compound & symmetry & case & functional & remark & cell volume per atom [Å³/atom] & observed \\
\hline
tetragonal Sn4CuPt3Ba2 & P-4m2, tetragonal & pressurized to 1 GPa & r2SCAN meta-GGA & - & 23.8 & - \\
GdYP2 & R-3m & +1.2% biaxial strain in the (0001) plane & PET-OMat-S (machine-learned potential) & - & 23.6 & - \\
rhombohedral SnSi8C & R3m, rhombohedral & - & r2SCAN meta-GGA & - & 19.4 & - \\
rhombohedral SnCu6 & R-3m, rhombohedral & +1.5% equibiaxial strain in (10-10) & r2SCAN meta-GGA & - & 13.1 & - \\
cubic BiAgSrBa & F-43m, cubic & - & AM05 & - & 34.1 & - \\
rhombohedral Sn4AuNi2 & R-3m, rhombohedral & +3.6% equibiaxial strain in (11-20) & PET-MAD-S 1.6 (machine-learned potential) & - & 20.5 & - \\
tetragonal GaMn2AgSe4 & I-42m, tetragonal & - & PET-OMat-S (machine-learned potential) & not the ground state & 25.6 & - \\
Rh2CoIn & I4/mmm & - & SevenNet-l3i5 (machine-learned potential) & doubtful: it relaxed to a cell whose proportions differ from the given one's by over 8% & 15.0 & - \\
rhombohedral AuLi3S2 & R32, rhombohedral & - & HSE06 hybrid DFT & - & 22.1 & AuLi3S2 (Ibam): volume = 17.04 Å³/atom (153 K, diffraction) \\
hexagonal strontium nickelate & P6_3mc, hexagonal & -1.5% equibiaxial strain in (11-20) & PET-OMat-S (machine-learned potential) & - & 12.1 & - \\
orthorhombic TaSiC2 & Pmm2, orthorhombic & - & r2SCAN meta-GGA & - & 11.6 & - \\
Rb3NiO2 & P42/mnm & +0.75% uniaxial strain along [110] & r2SCAN meta-GGA & - & 24.1 & - \\
HfZr6In & Cmmm & Cmmm order & PET-OMat-S (machine-learned potential) & - & 22.9 & - \\
trigonal Ni3Co4Ag & P3m1, trigonal & - & BEEF-vdW & - & 12.0 & - \\
rhombohedral GaHf2N & R-3m, rhombohedral & -0.5% axial strain in the [11-20] direction & r2SCAN meta-GGA & - & 15.2 & - \\
trigonal In4NP2As & P3m1, trigonal & - & GFN1-xTB (tight binding) & - & 24.5 & - \\